Computed values

Task: estimate the DFT-HSE06 result for PbHg10TcTe4S8 [P1].
Answer: calculated least direct gap 0.58 eV

Task: estimate the DFT-HSE06 result for ZnBeSe2 [Pna21].
Answer: calculated least direct gap 3.64 eV and calculated band gap with spin-orbit coupling 3.50 eV

Q: What does DFT-HSE06 give for K₂La(NO₃)₅·2H₂O [Fdd2]?
A: The calculated least direct gap is 5.62 eV and the calculated band gap with spin-orbit coupling is 5.62 eV.

Q: What does DFT-HSE06 give for Cs₂MgBeAs₂ [Ibam]?
A: The calculated least direct gap is 1.52 eV and the calculated band gap with spin-orbit coupling is 1.42 eV.

Q: What does r2SCAN+U+rVV10 give for Ni(NO₃)₂ [P1̄]?
A: The calculated least direct gap is 1.69 eV.

Task: estimate the DFT-HSE06 result for BaLa₂O₄ [P2₁/m].
Answer: calculated least direct gap 4.72 eV

In the lab, Sr2WO5 (Pna21) shows a band gap of 4.0 eV (powder, UV-vis diffuse reflectance).
Q: What does DFT-HSE06 give for Sr₂WO₅ [P2₁/c]?
A: The calculated least direct gap is 4.03 eV, the calculated band gap with spin-orbit coupling is 4.02 eV, the density is 5.12 g/cm³ and the energy above competing phases is 90 meV/atom.

Q: What does HSEsol give for Ba₂LuBO₂N₂ [C2/m]?
A: The calculated least direct gap is 4.04 eV, the calculated band gap with spin-orbit coupling is 4.02 eV, the density is 6.70 g/cm³ and the energy above competing phases is 29 meV/atom.

Q: What does DFT-HSE06 give for Be4BPS4 [R3m]?
A: The calculated least direct gap is 4.37 eV.

In experiments on AgBr (Fm-3m), the band gap is 2.5 eV (powder, UV-vis diffuse reflectance). In experiments on AgBr (phase not stated), the smallest direct gap is 4.44 eV (4.2 K, exciton peak plus binding energy, optical absorption).
Task: estimate the DFT-HSE06 result for wurtzite AgBr [P6₃mc].
Answer: calculated least direct gap 2.42 eV and calculated band gap with spin-orbit coupling 2.34 eV

Task: estimate the DFT-HSE06 result for SrAgAsO₄ [Cmcm].
Answer: calculated least direct gap 4.13 eV, density 5.17 g/cm³ and energy above competing phases 11 meV/atom

Task: estimate the DFT-HSE06 result for Ga3O4F [P-3].
Answer: calculated least direct gap 5.01 eV and calculated band gap with spin-orbit coupling 4.82 eV

Q: What does DFT-HSE06 give for ScSeS [P2₁/c]?
A: The calculated least direct gap is 1.49 eV and the calculated band gap with spin-orbit coupling is 1.23 eV.

Task: estimate the DFT-HSE06 result for Ra₃SnO [P6₃/mmc].
Answer: calculated least direct gap 0.72 eV, calculated band gap with spin-orbit coupling 0.51 eV, density 7.45 g/cm³ and energy above competing phases 27 meV/atom

Q: What does DFT-HSE06 give for BaYScO4 [Pnma]?
A: The calculated least direct gap is 4.66 eV and the calculated band gap with spin-orbit coupling is 4.65 eV.

Task: estimate the DFT-HSE06 result for Na₂Ta₂WS₆ [Cmc2₁].
Answer: calculated least direct gap 1.65 eV

Q: What does DFT-HSE06 give for Sr₆Zr₂SnO₁₀S₂ [P1̄]?
A: The calculated least direct gap is 3.88 eV.

Q: What does r2SCANh give for LiZn5V5O17(SO4) [P1] (no spin)?
A: The calculated least direct gap is 3.76 eV and the density is 4.07 g/cm³.

Task: estimate the DFT-HSE06 result for LiNbO₂ [Cm].
Answer: calculated least direct gap 1.94 eV and calculated band gap with spin-orbit coupling 1.45 eV

Task: estimate the PBE0 result for LiAc₂TaO₆ [R3̄].
Answer: calculated least direct gap 6.70 eV, calculated band gap with spin-orbit coupling 6.61 eV and density 9.25 g/cm³

Task: estimate the HSEsol result for InAs₃O₉ [P2₁/c].
Answer: calculated least direct gap 4.98 eV, calculated band gap with spin-orbit coupling 4.84 eV, density 3.76 g/cm³ and energy above competing phases 42 meV/atom

Q: What does DFT-HSE06 give for Li₂SrS₂ [Pnma]?
A: The calculated least direct gap is 3.90 eV and the calculated band gap with spin-orbit coupling is 3.89 eV.

Q: What does DFT-HSE06 give for Ca₂PaN₃ [C2/c]?
A: The calculated least direct gap is 2.57 eV and the calculated band gap with spin-orbit coupling is 2.30 eV.

Task: estimate the DFT-HSE06 result for CaSiP₂ [I4̄2d].
Answer: calculated least direct gap 2.26 eV